Calculated properties

SrPtO3 (Cmcm)
functional: hybrid DFT (HSE06)
softest optical mode frequency at q = 0 (negative if unstable): 106.9 1/cm

MgHgTe2 (Pmn21), at 1 GPa
functional: PET-OMat-S (machine-learned potential)
softest optical mode frequency at q = 0 (negative if unstable): 20.57 1/cm

wurtzite ZnSe (P63mc), -1.5% (10-10) biaxial strain
functional: DFT (r2SCAN)
softest optical mode frequency at q = 0 (negative if unstable): 52.00 1/cm
mean electronic dielectric constant ε∞: 6.286
zero-frequency electronic refractive index (directional average): 2.507
experiment: unstrained ZnSe (F-43m): electronic permittivity = 5.9, refractive index = 2.4 (at 2500 nm)

SrCaAu2Ga2 (P-3m1), under uniaxial strain of +0.75% in the [1-100] direction
functional: SevenNet-0 (machine-learned potential)
softest optical mode frequency at q = 0 (negative if unstable): 42.51 1/cm

BaCa3Pd (Pm-3m)
functional: PET-OMat-S (machine-learned potential)
softest optical mode frequency at q = 0 (negative if unstable): 46.54 1/cm

AcSCl (F-43m), +1% (111) biaxial strain
functional: DFT-PBEsol
softest optical mode frequency at q = 0 (negative if unstable): 153.3 1/cm
mean electronic dielectric constant ε∞: 4.840
zero-frequency electronic refractive index (directional average): 2.200
optical birefringence (extraordinary minus ordinary): -0.002

MgZn4Te4S (I-4)
functional: PET-MAD-S 1.6 (machine-learned potential)
softest optical mode frequency at q = 0 (negative if unstable): 65.18 1/cm

Mg2Y (I4/mmm)
functional: DFT (LDA)
softest optical mode frequency at q = 0 (negative if unstable): 155.6 1/cm